First-principles data

BaPdH2 (barium palladium hydride) (space group P4/mmm, No. 123); r2SCAN; volume: 16 Å³ per atom
Ca4GeS5 (space group I4/mmm, No. 139); r2SCAN; mean electron effective mass: 0.24 electron masses
PtGeS (space group Pca2_1, No. 29); a calculation of effective masses (r2SCAN on HSE06's structure, without spin-orbit coupling); hole mass in the lightest direction: 0.31 mₑ; hole mass in the heaviest direction: 0.72 mₑ; holes' distance to the next band at their edge: 0.52 eV; electrons' least distance to the next band, among the states near their edge: 0.34 eV; holes' least distance to the next band, among the states near their edge: 0.00 eV; greatest mass of either carrier in any direction in r2SCAN: 0.72 mₑ
Mg2InSbO6 (space group R3, No. 146); r2SCAN; volume: 11 Å³ per atom
Na2PtH4 (sodium platinum hydride) (space group I4/mmm, No. 139); r2SCAN; formation energy: -0.4 eV per atom
Ba-Ga compound BaGa4 (space group I4/mmm, No. 139); r2SCAN; phonon-limited resistivity at 300 K along the best direction: 17.73 μΩ cm; ratio of the highest to the lowest resistivity by direction: 2.15; phonon-limited resistivity at 77 K by Ziman's formula in r2SCAN: 3.98 μΩ cm; rise of the phonon-limited resistivity with temperature at 300 K in r2SCAN: 0.35 % per K; Drude lifetime of the electrons at 300 K in r2SCAN: 10.0 fs; plasma energy in r2SCAN: 4.76 eV
Sr2YVO6 (strontium yttrium vanadium oxide) (space group P2_1/c, No. 14); r2SCAN (remark: without LO-TO splitting); highest zone-center phonon frequency: 780 cm⁻¹
BaAg2CuTe3 (barium silver copper telluride) (space group C2/m, No. 12); r2SCAN, from the Fermi surface; mean plasma frequency: 3.33 eV
Th-Co-In compound ThCoIn5 (space group P4/mmm, No. 123); PBE; net magnetic moment: 0.0 μB per atom
Ba2YAsO6 (space group Fm-3m, No. 225); PBEsol; net magnetic moment: 0.0 μB per atom
Hg3Ge3Si5O17 (space group P1, No. 1); r2SCAN; volume: 19 Å³ per atom
ScTiN2 (scandium titanium nitride) (space group R-3m, No. 166); phonons alone in PBEsol, at 300 K; mean free path of electrons at 300 K: 7.7 nm
YSb2Te (space group Cmcm, No. 63); r2SCAN, for the best-conducting or the mean polarisation; energy of the lowest plasmon for the best-conducting or the mean polarisation: 16.18 eV
SnF2 (tin fluoride) (space group Pbcn, No. 60); a learned potential, on a structure that the potential relaxed and DFT didn't; volume by a learned potential, on a structure that it relaxed and DFT didn't: 16.87 Å³ per atom; formation energy by a learned potential, on a structure that it relaxed and DFT didn't: -2.372 eV per atom; energy above rivals by a learned potential, on a structure that it relaxed and DFT didn't: -20 meV per atom [experiment: SnF2 (C2/c): formation enthalpy = -672.1 kJ/mol (at 298 K, by solution calorimetry); SnF2 (P212121): volume = 18.11 Å³/atom (diffraction)]
Mg6SbPN2 (space group I-42m, No. 121); r2SCAN; formation energy: -0.8 eV per atom
scheelite-type ScPO4; HSE06; calculated band gap: 6.1 eV [experiment: ScPO4 (I41/amd): optical gap = 7.5 eV (powder, exciton peak in VUV luminescence excitation spectrum)]
Ta2BSe2 (space group R-3m, No. 166); r2SCAN+D4, from the Fermi surface; mean plasma frequency: 3.30 eV
SrMg2Se3 (space group Cmc21); r2SCAN; density: 3.45 g/cm³; energy above competing phases: 90 meV/atom; cohesive energy: 3.82 eV/atom
NbOBr2 (space group C2); r2SCAN+rVV10; density: 4.88 g/cm³; energy above competing phases: -40 meV/atom; cohesive energy: 4.92 eV/atom
Hg2BOF3 (space group Cm); r2SCAN+rVV10; energy above competing phases: 1 meV/atom
TiP2Se2S4 (space group Fdd2); r2SCAN+rVV10; volume: 26 Å³ per atom
RbTh2PdAs3 (space group P-6m2); derived from perturbation theory for the dielectric response (r2SCAN); largest principal refractive index: 3.88; mean Born charge of Pd: -1.30 e
CaInGa (space group P63mc); r2SCAN; formation energy: -0.6 eV per atom
Lu3AlO6 (lutetium aluminum oxide) (space group R-3, No. 148); r2SCAN; density: 8.71 g/cm³; energy above competing phases: 33 meV/atom; cohesive energy: 7.07 eV/atom
Li2Cd2Zn (space group R-3m); r2SCAN, from the optical spectrum; plasma energy of the free electrons: 7.45 eV
Zr-Cu-Pb compound Zr5CuPb3 (space group P6_3/mcm, No. 193); r2SCAN; share of sunlight that a flat surface absorbs: 49 %; plasmonic quality −ε1/ε2 at 300 nm: 0.00; reflectance at 300 nm: 45 %; transmittance of daylight through a film 10 nm thick: 25 %; contrast of the reflectance between polarisations at 300 nm: 2 points; ratio of the second-greatest to the greatest of the three principal plasma energies: 0.43
Pb(SCN)Cl (space group P-1, No. 2), gap: HSE06, wavelength: 589, thickness: 500; HSE06 (with PBE's spin-orbit coupling added); calculated excess of the least direct gap over the band gap with spin-orbit coupling: 0.07 eV
Mg3SnBr6Cl2 (space group P-3m1, No. 164); r2SCAN+rVV10 with independent particles and G0W0's gap, where absorption reaches 1 per μm (remark: by direct transitions alone, 0.46 eV above the indirect gap); photon energy at which absorption reaches 1 per μm: 5.17 eV
Sr3Ca3P2Cl6 (space group I2_13, No. 199); r2SCAN; formation energy: -2.3 eV per atom
CsRb2OBr (space group P4/mmm); GW (G₀W₀@r2SCAN); calculated band gap: 2.1 eV
epsilon-TiH2 (space group I4/mmm, No. 139); PBEsol; rise of pressure for each kelvin at fixed volume and 300 K by PBEsol: 2.61 MPa/K
Ag2Ti2P2S11 (space group Pnma, No. 62); r2SCAN+rVV10; calculated band gap: 0.8 eV